Computed values

Q: What does ωB97X give for ordered Hg0.5Zn0.5S0.5Se0.5 in P3m1, trigonal (under biaxial strain of +1% in the (0001) plane)?
A: The calculated VBM–CBM gap is 5.01 eV.

Task: estimate the revPBE0 result for Sc2In2Al3N7 in R3m.
Answer: calculated VBM–CBM gap 2.76 eV

Q: What does DFT-PBEsol give for ZnRhIn2 in P4/mmm, tetragonal (remark: without LO-TO splitting)?
A: The highest phonon wavenumber at q = 0 (without LO–TO splitting) is 180 cm-1.

Q: What does HSEsol give for CsRbGeBr4 in I4mm, tetragonal (under biaxial strain of +1% in the (110) plane)?
A: The calculated VBM–CBM gap is 1.68 eV.

Task: estimate the PET-MAD-S 1.6 (machine-learned potential) result for FrLaO2 in P6_3/mmc, hexagonal (remark: without LO-TO splitting).
Answer: highest phonon wavenumber at q = 0 (without LO–TO splitting) 407 cm-1

Task: estimate the MS-B86bl result for CsRbCaBrI3 in Imm2, orthorhombic.
Answer: E_f -1.74 eV/atom

Q: What does HSE06+BSE give for ordered Al0.5Ga0.5SbO4 in P2, monoclinic (under biaxial strain of +1% in the (001) plane)?
A: The refractive index at 589 nm including excitonic effects is 2.046.

Q: What does DFT-HSE06 give for Ga2S5 in I4/m?
A: The calculated VBM–CBM gap is 2.85 eV.

Q: What does r²SCAN+D3(BJ)-ATM+SOC give for ordered ZrS1.25Se0.75 in Pm, monoclinic?
A: The E_f is -1.77 eV/atom.

Task: estimate the rev-vdW-DF2 result for NbMoS3Se in P3m1, trigonal (uniaxial strain ∥ [11-20]: -1.5%).
Answer: density of states within about 0.2 eV of the Fermi energy 0.495 states/eV per atom, energy relative to the unstrained structure 2.316 meV atom⁻¹ and σ (uniaxial, tension positive) -2.630 GPa

Q: What does r²SCAN+D3(BJ)-ATM give for CaAg3Ge in P4mm?
A: The c-axis resistivity scaling figure of merit (ρ0λ) is 14.75 10⁻¹⁶ Ω m².

Q: What does SOGGA give for AlV3O6 in R3, rhombohedral (remark: not the ground state)?
A: The E_f is -2.43 eV/atom.

Q: What does HISS+SOC give for InGa3Al2Sb6 in Cm?
A: The calculated Eg^dir is 0.953 eV.

Q: What does r²SCAN+D3(BJ) give for CSe2 in C2221?
A: The calculated VBM–CBM gap is 0.97 eV.

When unstrained MgTiO3 (R-3) is measured, the volume is 10.25 Å³/atom (diffraction).
Task: estimate the WC result for geikielite (MgTiO3) in R-3 (-3.6% uniaxial strain along [1-100]).
Answer: atomic volume 10.1 Å3/atom

Task: estimate the DFT-PBEsol result for Hf4AsSnN2 in P-6m2, hexagonal.
Answer: compression modulus 175 GPa

Q: What does DFT-PBEsol give for AlTaPt2 in Pmm2, orthorhombic (in the unit cell of MgTaPt2)?
A: The density of states within about 0.2 eV of the Fermi energy is 0.479 states/eV per atom, the average Fermi velocity is 4.432 10⁵ m/s, the Drude ħω_p (rms average over x, y and z) is 4.331 eV and the direction-averaged resistivity scaling figure of merit (ρ0λ) is 13.91 10⁻¹⁶ Ω m².

Q: What does vdW-DF3-opt1 give for CsMg4P3 in P4/mmm, tetragonal?
A: The hole effective mass mh* harmonically averaged over directions is 0.684 m_e.

Task: estimate the DFT-PBEsol result for NaHI2 in I4/mcm, tetragonal.
Answer: average high-frequency dielectric constant 4.233, orientationally averaged refractive index in the long-wavelength limit 2.058 and birefringence (ne − no) -0.348

Task: estimate the DFT-HSE06 result for La4In2O in I4/mmm, tetragonal (remark: without LO-TO splitting).
Answer: highest phonon wavenumber at q = 0 (without LO–TO splitting) 332 cm-1

Q: What does DFT-HSE06 give for SbB3P2As2 in P3m1, trigonal (in the unit cell of AlB3P2As2)?
A: The density of states within about 0.2 eV of the Fermi energy is 0.256 states/eV per atom.

Task: estimate the AM05 result for ordered Cs0.25Rb0.25Li0.5I in Imm2, orthorhombic (remark: doubtful: it includes the strain energy of another functional's geometry).
Answer: mixing energy relative to CsLiI2 and RbLiI2 in the Immm structure 1.725 meV atom⁻¹

Q: What does PET-OMat-S+D3(BJ) (machine-learned potential) give for Zn2SnGeN4 in I-4?
A: The atomic volume is 12.5 Å3/atom.

Q: What does PET-MAD-S 1.6 (machine-learned potential) give for MgAuZn2 in I4/mmm, tetragonal?
A: The compression modulus is 80 GPa.